With r2SCAN, we obtain for Mg4CoCu3 (space group P4/mmm) an average volume per atom of 15.0 Å3/atom.
Calculations on TiVN2 (space group R-3m) (4 + 4 superlattice) with r2SCAN yield an average volume per atom of 9.1 Å3/atom.
Calculations on MnMoCo2Ni4 (space group P4/mmm) (1 + 1 superlattice) with PET-OMat-S (machine-learned potential) yield an average volume per atom of 11.5 Å3/atom.
Calculations on MgZnC (space group F-43m) (1 + 1 superlattice) with LDA yield an average volume per atom of 11.5 Å3/atom.
When ZrO2 (P21/c) is measured, the volume is 11.74 Å³/atom (diffraction). Calculations on ZrO2 (space group Pnma) with HSE06 yield an average volume per atom of 14.4 Å3/atom.
Calculations on CoCu3 (space group I4/mmm) with HSE06 yield an average volume per atom of 12.2 Å3/atom.
Calculations on ordered CaPbAs0.5P0.5 (space group P4mm) with PET-OMAD-S (machine-learned potential) yield an average volume per atom of 27.5 Å3/atom.
Measurements on HgSe (F-43m) find a volume of 28.07 Å³/atom (diffraction). Calculations on zinc-blende mercury(II) selenide (space group F-43m) with CHGNet 0.3.0 (machine-learned potential) yield an average volume per atom of 30.9 Å3/atom.
Experimentally, Nd2O3 (P321) has a volume of 15.35 Å³/atom (diffraction). Calculations on Nd2O3 (neodymium sesquioxide) (space group P-3m1) with r2SCAN (remark: doubtful: the cell isn't fully relaxed) yield an average volume per atom of 15.2 Å3/atom.
Calculations on Ta3Zn (space group Pm-3n) with SevenNet-0 (machine-learned potential) yield an average volume per atom of 17.2 Å3/atom.
Calculations on IrCoSi (space group P4/nmm) with PET-OMat-S (machine-learned potential) yield an average volume per atom of 12.6 Å3/atom.
With PBEsol, we obtain for W4BC (space group P2/c) (1 + 1 superlattice) an average volume per atom of 12.6 Å3/atom.
Calculations on Ni2Zn2Ge (space group P-3m1) with MACE-MPA-0 (machine-learned potential) yield an average volume per atom of 14.0 Å3/atom.
With SevenNet-l3i5 (machine-learned potential), we obtain for ScHf2As (space group Cmcm) an average volume per atom of 20.8 Å3/atom.
With r2SCAN, we obtain for Ba4PbP (space group P4/mmm) an average volume per atom of 43.7 Å3/atom.
Calculations on MgCN2 (magnesium carbodiimide) (space group R-3m) with PET-OMAD-S (machine-learned potential) yield an average volume per atom of 10.8 Å3/atom.